| Crystal | Space group | Case | Method | Remark | Result | measured |
|---|---|---|---|---|---|---|
| tetragonal AlNi<sub>2</sub>Pd | P4/mmm | P = 2.5 GPa | HSE12 | doubtful: the cell isn't fully relaxed | net magnetic moment μ 0.23 μB per atom | - |
| tetragonal In<sub>2</sub>GeTe | I-42d | under biaxial strain of +0.8% in the (001) plane | r2SCAN | - | strain-induced change in total energy 0.779 meV per atom; average in-plane normal stress (+ tensile, − compressive) 0.470 GPa | - |
| cubic AlCuNiZr | F-43m | - | r2SCAN | - | B<sub>0</sub> 153 GPa | - |
| tetragonal Ni<sub>2</sub>Co<sub>5</sub>Mn | I4/mmm | - | r2SCAN | - | E<sub>f</sub> -0.06 eV/atom | - |
| trigonal AlGa<sub>5</sub>N<sub>6</sub> | P3m1 | - | r2SCAN | - | calculated min. direct gap 2.435 eV | - |
| monoclinic CdNi<sub>4</sub>Sb | C2/m | - | r2SCAN+rVV10 | - | cell volume per atom 13.2 Å³/atom | - |
| HfPtS2Se2 | C2/m | - | LDA | doubtful: the gap is so narrow that the bands may be crossed or inverted | calculated min. direct gap 0.474 eV | - |
| orthorhombic scandium oxybromide | Imma | - | BEEF-vdW | - | cell volume per atom 21.8 Å³/atom | ScOBr (Pmmn): volume 20.36 Å³/atom (293 K, diffraction) |
| orthorhombic CdSn3TeSSe2 | Amm2 | on the lattice of CdZn3TeSSe2 | PBEsol | - | frequency of the lowest Γ-point optical mode (negative values denote imaginary frequencies) -84.34 1/cm | - |
| tetragonal AuCuPt<sub>2</sub> | I4/mmm | - | r2SCAN | - | basal-plane ρ<sub>e</sub>-ph at 300 K 10.37 μΩ·cm; phonon-induced electrical resistivity in the c direction at 300 K 9.378 μΩ·cm; EPC constant λ 0.358; electron mean free path at 300 K 11.18 nm | - |
| layered perovskite MgRb<sub>2</sub>F<sub>4</sub> | - | - | r2SCAN+D3(BJ) | - | cell volume per atom 15.8 Å³/atom | - |
| tetragonal ScAgS<sub>2</sub> | P-4m2 | - | r2SCAN+SOC | - | electron effective mass m* 1.49 mₑ | - |
| cubic Fe<sub>4</sub>TiTa | F-43m | with the lattice vectors of HfTiFe<sub>4</sub> | AM05 | - | net magnetic moment μ 0.95 μB per atom | - |
| monoclinic ordered ZnSe<sub>0.75</sub>Te<sub>0.25</sub> | Cm | - | PET-MAD-S 1.6 (machine-learned potential) | - | E<sub>f</sub> -0.78 eV/atom | - |
| ZnGe4O9 | C2 | - | HSE06 | - | frequency of the lowest Γ-point optical mode (negative values denote imaginary frequencies) -92.27 1/cm | - |
| GaAlSb2 | P3m1 | - | M08-HX | - | calculated min. direct gap 3.161 eV | - |